compound; symmetry; case; method; remark; result; experiment
Au4B; R-3m; -; PBEsol; -; density of states within about 0.2 eV of the Fermi energy 0.334 states/eV per atom; -
KHI2; R-3m; -; AM05; -; bulk modulus B 6 GPa; -
BaAuZn2Pb; I4mm; -; HSE06; -; bulk modulus B 50 GPa; -
Mg4Pd3Cu; Pmmm; -; HSE12s; -; density of states within about 0.4 eV of the Fermi energy 0.296 states/eV per atom; -
Sc5Ag4Cd; P4/mmm; -; PET-OMat-S (machine-learned potential); -; "G_VRH 26.45 GPa; E_Hill 70.92 GPa; elastic stiffness constant C11 92.00 GPa; elastic stiffness constant C12 65.76 GPa; elastic stiffness constant C13 65.49 GPa; elastic stiffness constant C33 89.55 GPa"; -
carbon disulfide (CS2); P42/mnm; 3 GPa; vdW-DF2; -; average volume per atom 22.6 Å^3/atom; -
FeIr8; I4/mmm; -; PET-OMat-S (machine-learned potential); -; "elastic stiffness constant C44 246.3 GPa; ν_VRH 0.185; aggregate compressional wave velocity V_P 5.056 km/s; polycrystalline shear wave velocity 3.145 km/s; Debye temperature derived from elastic moduli 426.9 K"; -
CaInBr3; R3m; lattice parameters set to CaInCl3 values; HSE06; -; "calculated minimum direct energy gap 4.279 eV; G_VRH 10.23 GPa; E_Hill 27.88 GPa; elastic stiffness constant C11 49.22 GPa; elastic stiffness constant C12 25.18 GPa; elastic stiffness constant C13 29.97 GPa"; -
cubic perovskite lanthanum gallate; -; -; rev-vdW-DF2; -; calculated minimum direct energy gap 3.662 eV; LaGaO3 (Pnma): band gap 4.4 eV
AlPd6Te; P4/mmm; -; PBEsol; -; average volume per atom 15.2 Å^3/atom; -
RhIrAl; Fmmm; -; SevenNet-0 (machine-learned potential); -; ΔH_f -0.38 eV/atom; -
TiPdAl; P63/mmc; -; LDA; -; density of states within about 0.2 eV of the Fermi energy 0.712 states/eV per atom; -
Sc3Co4Si4; Immm; -; PBEsol; -; ΔH_f -0.83 eV/atom; -
MnPtCu2; P4/mmm; -; r2SCAN; -; "ν_VRH 0.314; aggregate compressional wave velocity V_P 4.764 km/s; polycrystalline shear wave velocity 2.483 km/s; Debye temperature derived from elastic moduli 349.4 K"; -
1T-Nb2CS2; -; applied [1-100]–[0001] shear of +0.75%; mBEEF; -; density of states within about 0.2 eV of the Fermi energy 0.292 states/eV per atom; -
6H-Ba3SrTa2O9; -; 3 GPa; PBEsol; -; average volume per atom 15.8 Å^3/atom; Ba3SrTa2O9 (P63/m) at ambient pressure: volume 16.35 Å³/atom (diffraction)
SrAg4; I4/mmm; -1.6% (100) biaxial strain; PET-MAD-S 1.6 (machine-learned potential); -; average volume per atom 22.9 Å^3/atom; -
Cd4ScAlO7; P63/mmc; -; r2SCAN; -; electron effective mass m* 0.24 mₑ; -
Pd2Co3Ni2; R3m; -3% (11-20) biaxial strain; PBEsol; -; "density of states within about 0.2 eV of the Fermi energy 1.177 states/eV per atom; near-E_F spin polarization -72.33 %; largest atomic spin magnetic moment 1.815 μ_B; strain-induced change in total energy 28.05 meV per atom; average in-plane normal stress (+ tensile, − compressive) -12.75 GPa"; -
PbHg2ZnSe4; Pm; -; r2SCAN; -; density of states within about 0.2 eV of the Fermi energy 0.061 states/eV per atom; -
TaNb2MoC4; P1; P1 order; LDA; -; calculated electronic band gap 0.00 eV; -
D03 triiron aluminide; -; uniaxial [110] strain of -0.75%; MS-B86bl; doubtful: the cells may differ in a second way, such as a distortion that only some of them made, so their differences needn't come from the stated change; "density of states within about 0.2 eV of the Fermi energy 0.582 states/eV per atom; ⟨v_F⟩ 3.707 10⁵ m/s; near-E_F spin polarization -25.67 %; largest atomic spin magnetic moment 2.458 μ_B; strain-induced change in total energy -18.02 meV per atom; uniaxial normal stress (compression negative) 4.743 GPa"; unstrained Fe3Al (DO3, Fm-3m): ordered moment 2.16 μB (for Fe, 298 K, Fe_II site (8 Fe neighbours), spin moment, neutron diffraction)
A15 Mo3Al; Pm-3n; +2.25% biaxial strain in the (111) plane, other dimensions held; EAM (force field); -; "strain-induced change in total energy 25.20 meV per atom; average in-plane normal stress (+ tensile, − compressive) 10.72 GPa"; -
C22Br14; C2/m; -; r²SCAN+D3(BJ); -; average volume per atom 20.1 Å^3/atom; -
MgZn3TeSe3; Cm; -; r2SCAN; -; directionally averaged hole effective mass (harmonic mean) 0.385 mₑ; -
ordered Ti0.25Zr0.75Ni; Pmmm; -; r2SCAN; -; ΔH_f -0.33 eV/atom; -
AgCu3; C2/m; +2.4% (001) biaxial strain; WC; -; "density of states within about 0.2 eV of the Fermi energy 0.314 states/eV per atom; ⟨v_F⟩ 9.766 10⁵ m/s"; -
KU2Se6; Immm; -; LDA; -; "density of states within about 0.2 eV of the Fermi energy 1.661 states/eV per atom; near-E_F spin polarization 91.83 %; largest atomic spin magnetic moment 1.783 μ_B"; -
Cu4ZnCdGe2S2Se6; Cm; 4.5 GPa; HSE06; -; calculated electronic band gap 1.27 eV; -
InAl2C; P63/mmc; 4 GPa; PBEsol+D3(BJ); -; density of states within about 0.2 eV of the Fermi energy 0.134 states/eV per atom; -
TiNbSi4; C2/m; +3% biaxial strain in the (001) plane, other dimensions held; MGGAC; -; calculated electronic band gap 0.00 eV; -
Li4CuBr5; R3m; +1% uniaxial strain along [11-20]; PBEsol; -; electron effective mass m* 0.33 mₑ; -